compound & space group & case & theory & remark & result & measured \\
\hline
tetragonal Hf₂MoSb (hafnium molybdenum antimonide) & P4/mmm & - & TPSS & - & density of states within about 0.2 eV of the Fermi energy 0.684 states/eV per atom; avg. Fermi velocity vF 4.264 10⁵ m/s & - \\
orthorhombic HfIrCu intermetallic & Cmcm & - & PBEsol & - & bulk elastic modulus 201 GPa & - \\
orthorhombic niobium pentoxide & Fdd2 & - & DD-r2SCANH & - & computed direct gap Eg,dir 7.852 eV & Nb2O5 (orthorhombic, Pbam): band gap 3.5 eV \\
monoclinic Bi₃Cd₃S₂Sc₃Se & Cm & - & LDA & - & density of states within about 0.4 eV of the Fermi energy 0.442 states/eV per atom & - \\
cubic K₂NbRuO₆ (potassium niobium ruthenium oxide) & Fm-3m & - & PBEsol & - & E_f -1.94 eV atom⁻¹ & - \\
orthorhombic Ag₂CdS₂Se₂Si & Fmm2 & - & PBEsol+D3(BJ) & - & hole conductivity effective mass (directional harmonic mean) 0.672 m_e & - \\
L12 Fe₃Ga & Pm-3m & - & HSEsol & - & V/N 12.2 Å^3/atom & volume 12.67 Å³/atom (diffraction) \\
monoclinic SSn₆Te₅ & C2/m & - & MACE-MPA-0 (machine-learned potential) & - & lowest zone-center optical phonon frequency (negative if imaginary) -51.14 1/cm & - \\
trigonal CdS₂Se₂Zn₃ & P3m1 & - & PBEsol & - & E_f -0.69 eV atom⁻¹ & - \\
monoclinic AlAs₂In₃PSb & Cm & - & HSE06 & - & conduction-band effective mass 0.06 m_e & - \\
AgHgBiF6 & P3 & - & HSE06 & - & computed E_gap 3.65 eV & - \\
tetragonal Ti₂Ru intermetallic & I4/mmm & - & optB88-vdW & doubtful: it includes the strain energy of another functional's geometry & relative energy vs. the P4/mmm polymorph -16.71 meV/atom & - \\
MgGeS3 & R-3 & - & MACE-MPA-0 (machine-learned potential) & - & G_VRH 24.10 GPa; isotropic Young's modulus in the Voigt–Reuss–Hill (VRH) scheme 64.81 GPa; elastic stiffness c11 120.2 GPa; elastic stiffness c12 67.67 GPa; elastic stiffness c13 38.39 GPa; elastic stiffness c33 105.2 GPa & - \\
rhombohedral Ca₃Lu₄O₉ (calcium lutetium oxide) & R32 & - & r2SCAN & - & hole conductivity effective mass (directional harmonic mean) 1.123 m_e & - \\
tetragonal Al₂FeIr₂PdTi₂ & P-4m2 & - & SevenNet-l3i5 (machine-learned potential) & - & V/N 14.2 Å^3/atom & - \\
orthorhombic RhPtCuAl intermetallic & Pmmm & - & PBEsol+DMFT & - & largest lasting magnetic moment of any d shell in the paramagnetic regime 0.064 μ_B; highest instantaneous on-site magnetic moment of the d electrons 1.122 μ_B; mass enhancement m*/m 1.079 & - \\
tetragonal Co₂AlGe (cobalt aluminum germanide) & P4/mmm & in the unit cell of Co₂AlSi & HSE12s & - & computed E_gap 0.00 eV & - \\
tetragonal Y₃Au₂Zn intermetallic & P4/mmm & - & PET-MAD-S 1.6 (machine-learned potential) & without LO-TO splitting & highest phonon wavenumber at q = 0 (without LO–TO splitting) 162 1/cm & - \\
trigonal C₄Ge₂Si₅Ta & P3m1 & - & PBEsol & without LO-TO splitting & highest phonon wavenumber at q = 0 (without LO–TO splitting) 839 1/cm & - \\
hexagonal CsZnSb (cesium zinc antimonide) & P6₃/mmc & - & PET-MAD-S 1.6 (machine-learned potential) & without LO-TO splitting & highest phonon wavenumber at q = 0 (without LO–TO splitting) 197 1/cm & - \\
tetragonal CoGa₂Se₄ (cobalt gallium selenide) & I-42m & +1.5% biaxial strain parallel to (001) & PBEsol & - & V/N 23.1 Å^3/atom & - \\
Bi7SbO12 & P1 & - & r2SCAN & - & conduction-band effective mass 0.58 m_e & - \\
monoclinic Cu₄K₂LiNaSe₄ & C2/m & - & HSE06 & doubtful: the cell and its end members may not have kept one structure & energy of mixing ΔE_mix (reference states: KNaCu₂Se₂ and KLiCu₂Se₂, both in space group P-3m1) 13.50 meV/atom & - \\
hexagonal Zr₃Li₃Cu₂ intermetallic & P-62m & - & PET-OMAD-S (machine-learned potential) & without LO-TO splitting & highest phonon wavenumber at q = 0 (without LO–TO splitting) 364 1/cm & - \\